B2NP (Amm2) | PBE+D3 | direction-averaged hole mass m_h (harmonic mean) 0.263 m0 | Hill shear modulus 77.68 GPa | E_Hill 200.2 GPa | ν_VRH 0.288 | longitudinal wave speed c_L in a polycrystal 10.07 km s⁻¹
rock-salt SY (Fm-3m), uniaxially strained by -1% along [110] | PBEsol (remark: without LO-TO splitting) | top zone-centre optical mode 302 1/cm
C4HfZr3 (Pm-3m) | PBE | cell volume per atom 12.9 Å³ per atom
B2 MgAg (Pm-3m), at 15 GPa | PET-MAD-S 1.6 (machine-learned potential) | cell volume per atom 15.4 Å³ per atom; vs measured: MgAg (Pm-3m) at ambient pressure: volume = 17.64 Å³/atom (diffraction)
antifluorite Na2Se (Fm-3m), +2% biaxial strain in the (110) plane, other dimensions held | PBEsol | calculated smallest valence-to-conduction band gap at the same k-point 1.848 eV
GeSi (Pmma), -0.5% (001) biaxial strain | GW (G0W0@PBE) | calculated energy band gap 0.79 eV; vs measured: Si0.5Ge0.5 (alloy, amorphous): optical gap = 1.43 eV (film, hydrogenated a-Si,Ge:H, about 50 at.% Ge, magnetron sputtered, Tauc plot)
rock-salt BaO (Fm-3m) | WC | calculated smallest valence-to-conduction band gap at the same k-point 1.840 eV; vs measured: smallest direct gap = 3.98 eV (NaCl type, single crystal, 2 K, direct gap at X point)
NbTa (P4/nmm) | PBEsol | minimum optical phonon frequency ω_min at the Γ point (imaginary modes negative) 103.2 1/cm | basal-plane resistivity due to electron-phonon scattering at 300 K 17.43 μΩ·cm | phonon-limited electrical resistivity ρ_c at 300 K 16.33 μΩ·cm | EPC constant λ 1.079 | electronic MFP λ_e (T = 300 K) 2.942 nm; vs measured: Nb0.5Ta0.5 (alloy, Im-3m): resistivity = 16.66 μΩ cm (300 K, drawn wire); NbTa (alloy, Im-3m): electron–phonon coupling constant = 0.78 (by McMillan's formula, from measured Tc and Debye temperature)
Ru3Rh (Pm-3m) | r2SCAN | formation enthalpy 0.08 eV/atom
CuRuTa2 (I4/mmm) | r2SCAN | electronic density of states near the Fermi level (within about 0.2 eV) 0.665 states/eV per atom | mean Fermi velocity ⟨v_F⟩ 4.937 10⁵ m/s | Hill shear modulus 58.80 GPa | E_Hill 162.5 GPa | elastic constant C11 254.6 GPa | elastic constant C12 230.8 GPa
antiperovskite Ca3NSb | PBEsol | direction-averaged hole mass m_h (harmonic mean) 0.137 m0
AgIrMoW (Pmm2) | r2SCAN | minimum optical phonon frequency ω_min at the Γ point (imaginary modes negative) 95.09 1/cm
ClI7Li8 (Fm-3m) | PBE (remark: doubtful: it includes the strain energy of another functional's geometry) | formation enthalpy -1.39 eV/atom
HfZn3 (Fm-3m) | LDA (remark: without LO-TO splitting) | top zone-centre optical mode 216 1/cm
LuZnSn (F-43m) | LDA | compression modulus 77 GPa
C2HfNb (R-3m) | MACE-MPA-0 (machine-learned potential) | minimum optical phonon frequency ω_min at the Γ point (imaginary modes negative) 129.5 1/cm
TiNbAl2 (I-4m2) | PBEsol (remark: without LO-TO splitting) | top zone-centre optical mode 354 1/cm
hexagonal close-packed Lu | PBEsol | compression modulus 50 GPa; vs measured: bulk modulus = 50 GPa
TaW3 (P4_2/mmc) | EAM (force field) | elastic constant C44 88.45 GPa | ν_VRH 0.300 | longitudinal wave speed c_L in a polycrystal 4.667 km s⁻¹ | transverse acoustic velocity v_T in polycrystalline form 2.492 km s⁻¹ | Debye characteristic temperature from elastic data 321.9 K
hexagonal diamond Si (P6_3/mmc), +3% (10-10) biaxial strain | PBEsol | transverse acoustic velocity v_T in polycrystalline form 5.091 km s⁻¹ | Debye characteristic temperature from elastic data 606.9 K; vs measured: unstrained Si (Fd-3m): transverse speed of sound = 5.34 km/s, Debye temperature = 645 K (single crystal, 280 K)
Al2BAs3 (I-4m2), -1.5% biaxial strain in the (110) plane | PBEsol | ε_zz (z normal to the (110) plane) 1.445 %
TaMo (Pm-3m) | PBEsol (remark: without LO-TO splitting) | top zone-centre optical mode 229 1/cm
cubic Rb2S | PW91 | electron effective mass m* 0.34 m0
ILi (P6_3mc), strained +4.5% in shear between [11-20] and [0001] | WC (remark: doubtful: the cells may differ in a second way, such as a distortion that only some of them made, so their differences needn't come from the stated change) | calculated smallest valence-to-conduction band gap at the same k-point 4.200 eV; vs measured: ILi (P63mc): optical gap = 6.12 eV (film, exciton spectrum)
K2MgF4 (I4/mmm) | PBEsol | cell volume per atom 14.7 Å³ per atom
T2-Al2C2Mg (P-3m1), uniaxially strained by -2% along [11-20] | PET-OMat-S (machine-learned potential) | cell volume per atom 11.4 Å³ per atom; vs measured: unstrained Al2C2Mg (P-3m1): volume = 11.49 Å³/atom (298 K, diffraction)
As2O6Pb (P-31m) | r2SCAN | direction-averaged hole mass m_h (harmonic mean) 0.610 m0
VWCN (P3m1) | r2SCAN | cell volume per atom 9.6 Å³ per atom
Ca2STe (P4/mmm) | PBEsol | compression modulus 48 GPa
PtSnO2 (R-3m), on the lattice of PtCoO2 | PBEsol | electronic density of states near the Fermi level (within about 0.2 eV) 0.342 states/eV per atom | mean Fermi velocity ⟨v_F⟩ 4.987 10⁵ m/s
AlBPSb (P3m1) | PBE | cell volume per atom 19.8 Å³ per atom
Au2Na (Fd-3m) | LDA | electronic density of states near the Fermi level (within about 0.2 eV) 0.223 states/eV per atom